DFT results

formula; space group; system; lab value; theory; remark; result
hcp palladium; P6_3/mmc, No. 194; under biaxial strain of -1% in the (10-10) plane; unstrained Pd (Fm-3m): density 12 g/cm³ (at STP); DFT-PBEsol; -; "c lattice constant 4.514 Å; D_calc 12.19 g/cm³; mean distance to the closest neighbouring atom 2.692 Å; shortest Pd nearest-neighbour distance 2.692 Å; largest Pd–ligand distance in the first coordination shell 2.759 Å; strain along the (10-10) plane normal 1.316 %"
Hf3Zr2N5; R-3m, No. 166; -1% [1-100] uniaxial strain; -; DFT-r2SCAN; -; "c lattice constant 39.62 Å; D_calc 11.20 g/cm³; mean distance to the closest neighbouring atom 2.238 Å; shortest Zr nearest-neighbour distance 2.306 Å; largest Zr–ligand distance in the first coordination shell 2.324 Å; mean strain normal to the load axis 0.291 %"
Ti2Nb2VN5; I4mm; +1% biaxial strain in the (100) plane; -; DFT-PBEsol; -; "c lattice constant 21.56 Å; D_calc 6.816 g/cm³; mean distance to the closest neighbouring atom 2.096 Å; shortest Nb nearest-neighbour distance 2.083 Å; largest Nb–ligand distance in the first coordination shell 2.244 Å; strain along the (100) plane normal -0.846 %"
MnBi2Te4; R-3m, No. 166; +1.5% [11-20] uniaxial strain; unstrained MnBi2Te4 (R-3m): a = 4.328, c = 40.912 Å (single crystal, single-crystal X-ray diffraction); PBE+D3(BJ); not the ground state; "c lattice constant 40.17 Å; D_calc 7.601 g/cm³; mean distance to the closest neighbouring atom 2.967 Å; shortest Mn nearest-neighbour distance 2.877 Å; largest Mn–ligand distance in the first coordination shell 2.903 Å; mean strain normal to the load axis -0.492 %"
PbCl2; P-3m1; -; -; rev-vdW-DF2; doubtful; c lattice constant 5.652 Å
PbSn4Se5; I4/mmm, No. 139; -2.4% [100] uniaxial strain; -; DFT-PBE; -; "c lattice constant 30.48 Å; D_calc 6.385 g/cm³; mean distance to the closest neighbouring atom 3.006 Å; shortest Se nearest-neighbour distance 2.991 Å; largest Se–ligand distance in the first coordination shell 3.112 Å; mean strain normal to the load axis 0.806 %"
praseodymium cuprate; I4/mmm, No. 139; -3% [100] uniaxial strain; unstrained Pr2CuO4 (I4/mmm): a = 3.96, c = 12.236 Å (298 K, X-ray powder diffraction); DFT-PBEsol; -; "c lattice constant 11.77 Å; D_calc 7.662 g/cm³; mean distance to the closest neighbouring atom 2.132 Å; shortest Pr nearest-neighbour distance 2.287 Å; largest Pr–ligand distance in the first coordination shell 2.617 Å; mean strain normal to the load axis 1.082 %"
CdZnS2; R3m, No. 160; under biaxial strain of -1.5% in the (10-10) plane; -; DFT-PBEsol; -; "c lattice constant 19.26 Å; D_calc 4.649 g/cm³; mean distance to the closest neighbouring atom 2.357 Å; shortest S nearest-neighbour distance 2.296 Å; largest S–ligand distance in the first coordination shell 2.495 Å; strain along the (10-10) plane normal 1.567 %"
α-trizinc diphosphide; P4_2/nmc, No. 137; under biaxial strain of +1% in the (100) plane; "unstrained Zn3P2 (P42/nmc): density 4.55 g/cm³ (288 to 298 K); unstrained Zn3P2 (tetragonal, P42/nmc): a = 8.1, c = 11.45 Å"; DFT-PBEsol; -; "c lattice constant 11.33 Å; D_calc 4.724 g/cm³; mean distance to the closest neighbouring atom 2.348 Å; shortest Zn nearest-neighbour distance 2.314 Å; largest Zn–ligand distance in the first coordination shell 2.577 Å; strain along the (100) plane normal -0.602 %"
Na2ClBr; R-3m, No. 166; under biaxial strain of +2% in the (10-10) plane; -; DFT-PBE; -; "c lattice constant 20.70 Å; D_calc 2.603 g/cm³; mean distance to the closest neighbouring atom 2.899 Å; shortest Br nearest-neighbour distance 2.984 Å; largest Br–ligand distance in the first coordination shell 3.012 Å; strain along the (10-10) plane normal -1.450 %"
Li2PtC2; P-3m1, No. 164; +0.5% [11-20] uniaxial strain; -; DFT-r2SCAN; -; "c lattice constant 5.187 Å; D_calc 5.839 g/cm³; mean distance to the closest neighbouring atom 1.803 Å; shortest C nearest-neighbour distance 1.261 Å; largest C–ligand distance in the first coordination shell 1.261 Å; mean strain normal to the load axis -0.321 %"
3R-MoSSe; R3m; +3% uniaxial strain along [11-20]; -; PBE+D3(BJ); -; "c lattice constant 18.27 Å; D_calc 6.162 g/cm³; mean distance to the closest neighbouring atom 2.436 Å; shortest S nearest-neighbour distance 2.396 Å; largest S–ligand distance in the first coordination shell 2.420 Å; mean strain normal to the load axis -0.694 %"
Pb2TiTaO6; P4/mmm, No. 123; +0.5% [100] uniaxial strain; -; DFT-PBEsol; -; "c lattice constant 7.976 Å; D_calc 9.634 g/cm³; mean distance to the closest neighbouring atom 2.134 Å; shortest Pb nearest-neighbour distance 2.690 Å; largest Pb–ligand distance in the first coordination shell 2.962 Å; mean strain normal to the load axis -0.125 %"
FeBN2; P-6m2, No. 187; -; -; rVV10; doubtful; c lattice constant 6.489 Å
CoNiCu; I4mm, No. 107; under biaxial strain of -2% in the (100) plane; -; DFT-PBEsol; -; "c lattice constant 10.37 Å; D_calc 9.602 g/cm³; mean distance to the closest neighbouring atom 2.397 Å; shortest Co nearest-neighbour distance 2.387 Å; largest Co–ligand distance in the first coordination shell 2.503 Å; strain along the (100) plane normal 1.584 %"
CsK3Cl4; R-3m; -1.6% uniaxial strain along [11-20]; -; DFT-PBE; -; "c lattice constant 45.88 Å; D_calc 2.328 g/cm³; mean distance to the closest neighbouring atom 3.236 Å; shortest Cl nearest-neighbour distance 3.204 Å; largest Cl–ligand distance in the first coordination shell 3.461 Å; mean strain normal to the load axis 0.485 %"